Simulation summary

With BEEF-vdW, we obtain for K2EuSiSe5 in P2_1/c a volume of 30.2 Å3/atom. When K2EuSiSe5 (P21/c) is measured, the volume is 28.44 Å³/atom (171 K, diffraction).
With revPBE, we obtain for Rh2VSn in I4/mmm a volume of 15.7 Å3/atom. Experiment gives Rh2VSn (I4/mmm) a volume of 15.04 Å³/atom (diffraction).
With revPBE, we obtain for OsTe2 in Pa-3 a volume of 22.9 Å3/atom. In experiments on it, the volume is 21.81 Å³/atom (diffraction).
Calculations on YAlO3 in Pnma with r²SCAN+D4 yield a volume of 10.1 Å3/atom. As measured, YAlO3 (P63/mmc) has a volume of 12.34 Å³/atom (diffraction).
Calculations on AlB2-type LuB2 with PBE0 yield a volume of 11.2 Å3/atom. Experiment gives it a volume of 11.26 Å³/atom (diffraction).
With LAK, we obtain for Sr2ZnSn2OS6 in P-421m a volume of 25.6 Å3/atom.
Calculations on alpha-Ti2O3 with PET-OMat (a learned potential that was trained on PBE), at its own relaxed structure and not DFT's yield a volume of 10.6 Å3/atom. Measurements on Ti2O3 (R-3c) find a volume of 10.44 Å³/atom (diffraction).
Calculations on MoOCl2 in C2/m with r2SCAN yield a volume of 20.1 Å3/atom.
With r2SCAN, we obtain for δ-TaN in Fm-3m a volume of 10.6 Å3/atom. Experiment gives TaN (P6/mmm) a volume of 11.31 Å³/atom (diffraction).
Calculations on YBCO-124 (Ba2YCu4O8) with PBE0 yield a volume of 13.6 Å3/atom. In experiments on it, the volume is 13.49 Å³/atom (295 K, diffraction).
Calculations on C15 LuRh2 with B3LYP yield a volume of 17.6 Å3/atom. In experiments on LuRh2 (Fd-3m), the volume is 17.04 Å³/atom (diffraction).
With r²SCAN+rVV10, we obtain for T′-Nd2CuO4 in I4/mmm a volume of 13.5 Å3/atom. Experiment gives Nd2CuO4 (I4/mmm) a volume of 13.53 Å³/atom (diffraction).
Calculations on alpha-WCl6 with PET-MAD (a learned potential that was trained on r²SCAN), at its own relaxed structure and not DFT's yield a volume of 27.1 Å3/atom. Experimentally, WCl6 (R-3) has a volume of 25.50 Å³/atom (diffraction).
Calculations on CdCl2 in R-3m with rVV10 yield a volume of 25.2 Å3/atom. Measurements on it find a volume of 24.94 Å³/atom (diffraction).
With LDA, we obtain for stannite-type Cu2ZnGeSe4 a volume of 20.7 Å3/atom. As measured, it has a volume of 21.73 Å³/atom (diffraction).
Calculations on Pd2Al in Pnma with rVV10 yield a volume of 15.0 Å3/atom.